Calculated properties

orthorhombic platinum silicide, Nb substituting for Si, 1 in 16 by r²SCAN → ΔE<sub>sub</sub> 1.38 eV
FeNi2 (I4/mmm), (110) surface, 7.0 Å film by PET-OMat-S (machine-learned potential) → specific surface energy 2.45 J m⁻²
WSSe (Pm) by rVV10 → calculated lowest direct band-gap energy E<sub>dir</sub> 1.387 eV [experiment: WSSe (alloy, P63/mmc): optical gap = 1.77 eV (1 layer, micro-photoluminescence peak)]
YPt<sub>2</sub>Ga, (10-10)-oriented slab, about 11 Å thick (on the ordered crystal's own axes) by GGA-PBEsol → workfunction 3.76 eV